{"compound": "C1 Hf4 P5 Zr2", "space_group": "Cm", "method": "PBE", "volume [Å³/atom]": 17.2}
{"compound": "2H-zinc(II) selenide", "system": "-1% biaxial strain in the (0001) plane", "method": "Stillinger-Weber (force field)", "volume [Å³/atom]": 22.5, "experiment": "unstrained ZnSe (P63mc): volume = 22.39 Å³/atom (diffraction)"}
{"compound": "w-boron nitride", "system": "-2% biaxial strain in the (10-10) plane", "method": "PBE", "volume [Å³/atom]": 5.8, "experiment": "unstrained BN (F-43m): volume = 5.91 Å³/atom (diffraction)"}
{"compound": "Bi2RuFeO6", "space_group": "C2/m", "system": "at 3 GPa", "method": "MACE-MPA-0 (machine-learned potential)", "volume [Å³/atom]": 12.7}
{"compound": "Ba3ReH7", "space_group": "P63/mmc", "method": "PBE", "volume [Å³/atom]": 18.9}
{"compound": "C1 N1 Nb1 Ta1", "space_group": "P3m1", "system": "-2.4% biaxial strain in the (11-20) plane", "method": "PBEsol", "volume [Å³/atom]": 13.2}
{"compound": "Nb1 S2 Se2 W1", "space_group": "P3m1", "method": "GFN1-xTB (tight binding)", "volume [Å³/atom]": 17.6}
{"compound": "Ca1 O4 Sr1", "space_group": "I422", "system": "-1.5% uniaxial strain along [001]", "method": "r²SCAN", "volume [Å³/atom]": 12.5}
{"compound": "L12 MnNi3", "space_group": "Pm-3m", "system": "+1% uniaxial strain along [111]", "method": "MEAM (force field)", "volume [Å³/atom]": 11.3, "experiment": "unstrained MnNi3 (Pm-3m): volume = 11.60 Å³/atom (diffraction)"}
{"compound": "Co9PtNi2", "space_group": "P4/mmm", "method": "EAM (force field)", "volume [Å³/atom]": 11.3}
{"compound": "C2 Nb1 Ta1", "space_group": "P-6m2", "system": "-1.6% biaxial strain in the (0001) plane", "method": "LDA", "volume [Å³/atom]": 10.9}
{"compound": "Ba2AgSi3", "space_group": "Fddd", "system": "+1.2% uniaxial strain along [001]", "method": "PBE", "volume [Å³/atom]": 27.0, "experiment": "unstrained Ba2AgSi3 (Fddd): volume = 26.30 Å³/atom (diffraction)"}
{"compound": "palladium(IV) oxide", "space_group": "I41/amd", "method": "SevenNet-l3i5 (machine-learned potential)", "volume [Å³/atom]": 12.5}
{"compound": "CCoTS", "space_group": "Fmm2", "system": "+1% uniaxial strain along [010]", "method": "PBEsol", "volume [Å³/atom]": 18.8, "experiment": "unstrained Cu2CoSnS4 (I-42m): volume = 19.63 Å³/atom (diffraction)"}
{"compound": "zinc-blende SiGe", "method": "PET-OMAD-S (machine-learned potential)", "volume [Å³/atom]": 21.2}
{"compound": "Bi2 Hf1 Mg1", "space_group": "R-3m", "method": "PET-OMAD-S (machine-learned potential)", "volume [Å³/atom]": 26.6}
{"compound": "Hg1 S4 Sn1 Zn1", "space_group": "I-4", "system": "-3% uniaxial strain along [110]", "method": "PBEsol", "volume [Å³/atom]": 23.4}
{"compound": "Fe2 Sc1 Si3", "space_group": "I4/mmm", "method": "PBE", "volume [Å³/atom]": 14.5}
{"compound": "tetragonal silicon(IV) sulfide", "space_group": "I-42d", "system": "+1.5% biaxial strain in the (001) plane", "method": "PET-OMat-S (machine-learned potential)", "volume [Å³/atom]": 23.6, "experiment": "unstrained SiS2 (I-42d): volume = 21.34 Å³/atom (diffraction)"}
{"compound": "SnSiO4", "space_group": "Cmmm", "system": "+0.75% biaxial strain in the (001) plane", "method": "PBE", "volume [Å³/atom]": 10.3}
{"compound": "Sn2GeSiO8", "space_group": "Pm", "method": "PBEsol", "volume [Å³/atom]": 10.4}
{"compound": "Ag1 Al5 Ti2", "space_group": "P2", "method": "PET-OMat-S (machine-learned potential)", "volume [Å³/atom]": 16.6}
{"compound": "CrFeCuGa", "space_group": "P4mm", "system": "at 8 GPa", "method": "PBE", "volume [Å³/atom]": 12.3}
{"compound": "Al3 Lu1 O6", "space_group": "R3", "method": "r²SCAN", "volume [Å³/atom]": 9.5}
{"compound": "Ga4 O10 Si1 Sn1", "space_group": "Amm2", "method": "PBEsol", "volume [Å³/atom]": 11.0}
{"compound": "rock-salt yttrium monoselenide", "method": "PET-OMat-S (machine-learned potential)", "volume [Å³/atom]": 24.0, "experiment": "volume = 23.76 Å³/atom (diffraction)"}
{"compound": "Al1 As2 In3 P2", "space_group": "Cm", "system": "+1% biaxial strain in the (001) plane", "method": "PET-OMat-S (machine-learned potential)", "volume [Å³/atom]": 26.7}
{"compound": "In3Ga2AlAs6", "space_group": "Cm", "method": "r²SCAN", "volume [Å³/atom]": 25.5}
{"compound": "C2 N3 Nb3 Ta2", "space_group": "Amm2", "system": "-1% biaxial strain in the (001) plane", "method": "r²SCAN", "volume [Å³/atom]": 10.9}
{"compound": "C4 Nb2 Ta1 Ti1", "space_group": "P2/m", "system": "+1.2% uniaxial strain along [010]", "method": "r²SCAN", "volume [Å³/atom]": 11.0}
{"compound": "Se3 Ta1 Te1 W1", "space_group": "P3m1", "method": "LDA", "volume [Å³/atom]": 21.2}
{"compound": "Ba1 Li2 Si4", "space_group": "Ima2", "method": "PBE", "volume [Å³/atom]": 23.3}